Simulation summary

Calculations on MnNaSb (space group P4/nmm) with r²SCAN yield a Néel temperature T$_{N}$ of 261 K, a magnetic ordering temperature in the mean-field approximation of 814 K, a total magnon bandwidth W$_{mag}$ of 94 meV and a highest magnon speed of 26 km s⁻¹. Experiment gives it a Néel temperature of 380 K (PbFCl type).

With r²SCAN, we obtain for orthorhombic CrBiO$_{3}$ a Néel temperature T$_{N}$ of 105 K, a magnetic ordering temperature in the mean-field approximation of 148 K, a Weiss constant θ of -153 K, a total magnon bandwidth W$_{mag}$ of 28 meV, a highest magnon speed of 9.9 km s⁻¹ and a velocity of the slowest spin waves of 7.7 km s⁻¹. As measured, CrBiO3 (monoclinic C2/c) has a Néel temperature of 111 K (dc magnetic susceptibility). As measured, CrBiO3 (C2/c) has a Curie-Weiss temperature of -351 K (fitted between 250 and 400 K, from the magnetic susceptibility, on a polycrystal).

With r2SCAN+U, we obtain for VZnEu$_{2}$O$_{2}$Se$_{2}$ (space group P3m1) a Néel temperature T$_{N}$ of 168 K, a magnetic ordering temperature in the mean-field approximation of 415 K, a Weiss constant θ of 44 K and a total magnon bandwidth W$_{mag}$ of 139 meV.

Calculations on tetragonal Pt3MnY2Si4 (space group P-4m2) with r²SCAN yield a Néel temperature T$_{N}$ of 378 K, a magnetic ordering temperature in the mean-field approximation of 578 K, a Weiss constant θ of -142 K, a highest magnon speed of 47 km s⁻¹ and a velocity of the slowest spin waves of 25 km s⁻¹.

With r²SCAN, we obtain for InTi$_{2}$Zr (space group P4/mmm) a Néel temperature T$_{N}$ of 343 K, a magnetic ordering temperature in the mean-field approximation of 407 K and a Weiss constant θ of -64 K.

With r2SCAN+U, we obtain for NpSc$_{2}$FeO$_{8}$ (space group Cmmm) a Néel temperature T$_{N}$ of 9.4 K.

Calculations on MnSrPF (space group P4/nmm) with r²SCAN yield a Néel temperature T$_{N}$ of 197 K, a magnetic ordering temperature in the mean-field approximation of 1110 K, a total magnon bandwidth W$_{mag}$ of 136 meV and a highest magnon speed of 31 km s⁻¹.

Calculations on Co$_{2}$GeO$_{3}$ (space group P$\bar{1}$) with r²SCAN yield a Néel temperature T$_{N}$ of 104 K, a magnetic ordering temperature in the mean-field approximation of 186 K, a Weiss constant θ of -68 K, a total magnon bandwidth W$_{mag}$ of 49 meV, a highest magnon speed of 11 km s⁻¹ and a velocity of the slowest spin waves of 3.2 km s⁻¹.